Compound	Space group	System	Functional	Remark	Result	measured
HfTiSnS₆	#156	Sn_Ti (q = 0) defect, 36-atom simulation cell, with respect to the elemental phases	r2SCAN+D3(BJ)	-	defect formation energy 3.24 eV	-
HgGeSb₂	#122	(110)-oriented surface, 4.5 Å thick film	HSE06	doubtful: it includes the strain energy of another functional's geometry	E_surf 0.33 J m⁻²	-
Hg₂SeTe	#31	(110)-oriented surface, 4.0 Å thick film	PBEsol	-	computed VBM–CBM gap 1.61 eV	-
Cr5B2Ge	I4/mcm	neutral Cr vacancy (3-fold site), 32-atom cell, from the pure elements	r2SCAN+rVV10	-	defect formation energy 1.23 eV	-
Y4PdAg2Ga	R-3m	(10-10) surface, 5.8 Å film	r²SCAN	-	average nearest-neighbor distance ⟨d_NN⟩ 2.877 Å; slab thickness between the outermost nuclei 4.274 Å; shortest interatomic contact 2.760 Å	-
CuGeO3	C2/m	sheet, 1 layer	LDA	not the ground state	maximum site-projected spin moment 0.590 μ_B	-
BaSr₂O₃	#71	-	MACE-MPA-0+D3(BJ) (machine-learned potential)	-	average volume per atom 18.5 Å³/atom	-
Sn7Ge9	P3m1	neutral Sn vacancy (site 2 of 7), 48-atom cell, Ge-rich	MACE-MPA-0 (machine-learned potential)	-	defect formation energy 1.67 eV	-
Y₂AgCu₄Ga₃	#115	V_Y (q = 0) defect, 30-atom simulation cell, with respect to the elemental phases	r²SCAN	-	defect formation energy 4.05 eV	-
BaZn₂Bi₂	#164	(10-11)-oriented surface, 10.8 Å thick film	optPBE-vdW	doubtful: it includes the strain energy of another functional's geometry	E_surf 0.32 J m⁻²	-
Ti₅MnIr₆	#10	(001)-oriented surface, 19.8 Å thick film	HISS	not the ground state	computed VBM–CBM gap 0.00 eV	-
W2Pt6Cu3Ag	I4mm	-	r²SCAN	-	589 nm reflectivity 58.58 %; refractive index at 589 nm 2.923; extinction coefficient at 589 nm 3.583; refractive index at 193 nm 1.455; extinction coefficient at 193 nm 1.974	-
ZnAlPS	-	slab model of the (11-20) surface, thickness t ≈ 13 Å (ordered-cell indices), N substitution at the outermost P sites	r²SCAN	-	valence band maximum below the vacuum level 5.54 eV	-
half-Heusler ZrPdGe	#216	(110)-oriented surface, 6.5 Å thick film	mTASK	-	WF 3.35 eV	-
YTl₂BiS₄	#10	S_Bi (q = 0) defect, 32-atom simulation cell, with respect to the elemental phases	r2SCAN+rVV10	-	defect formation energy 2.83 eV	-
BaZnGe	P63/mmc	(11-20) surface, 8.8 Å film	r²SCAN	-	E_surf 0.76 J m⁻²	-
TaTe4	C2/c	In substituting for Ta, 1 in 6	PBEsol	-	unit cell dimension a 9.241 Å; lattice constant b 9.199 Å; length of lattice vector c 6.943 Å; mean dopant-site bond length (CN = 8) 3.056 Å; change in cell volume per atom 2.577 %	-
CaZr₂TeO₈	#65	P_O defect (next to 1 Ca, 1 O and 2 Zr), 6.25% P substitution	PBEsol	-	cell spin magnetic moment 1 μ_B; maximum site-projected spin moment 0.533 μ_B	-
Ti2GaC MAX phase	P63/mmc	V substituting for Ga, 25% V	PBEsol	-	electronic DOS in a window of about ±0.4 eV centered on the Fermi energy 0.557 states/eV per atom	-
Ni₂Cu	#15	(001)-oriented surface, 8.1 Å thick film	HSE06	-	computed VBM–CBM gap 0.00 eV	-
WNi3	Pm-3n	-	EAM (force field)	-	shear modulus (VRH average) 28.24 GPa; E_VRH 80.65 GPa; C11 348.6 GPa; C12 106.2 GPa; C44 3.58 GPa; ν_VRH 0.428	-
UV2O6	P-31m	(11-20) surface, 4.9 Å film	PBEsol	-	magnetic moment 0.05 μ_B/atom	-
ScAl₄N₅	#119	V_Sc (q = 0) defect, periodic cell with 50 atoms	DD-r2SCANH	-	computed gap between the highest occupied and lowest unoccupied levels 1.766 eV; cell spin magnetic moment 3 μ_B; maximum site-projected spin moment 0.568 μ_B	-
Cs2PbBr4	C2/m	(100) surface, 12.5 Å film	PET-OMAD-S (machine-learned potential)	-	E_surf 0.12 J m⁻²	-
Ca₂Zn₃Ga₄Si	#21	Sn_Ga defect (site 3 of 3), 1 of 12 replaced	HSE06	-	ΔE_sub 0.60 eV	-
PbSbO₂I	#63	(100)-oriented surface, 11.5 Å thick film	HSE06	-	computed VBM–CBM gap 2.37 eV	bulk PbSbO2I (alloy, I4/mmm): band gap = 2.48 eV (UV/Vis diffuse reflectance)
Ba₃FeO₄	#167	-	HSE06	-	unit cell dimension a 7.876 Å; length of lattice vector c 16.78 Å	-
Sr₂Ni₄Ga₃Sn	#21	-	LDA	-	electronic DOS in a window of about ±0.4 eV centered on the Fermi energy 0.587 states/eV per atom	-
Mg₂FeGa₃	#194	-	SOGGA11	-	electronic DOS in a window of about ±0.4 eV centered on the Fermi energy 0.642 states/eV per atom; spin polarization near the Fermi level -19.34 %; maximum site-projected spin moment 0.936 μ_B	-
Hf₃ZrBi₂P₂	#156	(11-20)-oriented surface, 7.6 Å thick film	r²SCAN	-	E_surf 1.49 J m⁻²	-
Y₂NiZn	#123	-	HSE06	-	electronic DOS in a window of about ±0.2 eV centered on the Fermi energy 0.463 states/eV per atom; ⟨v_F⟩ 5.852 10⁵ m/s	-
Ca4S3	R-3m	-	PET-OMat-S (machine-learned potential)	-	bulk elastic modulus 41 GPa	-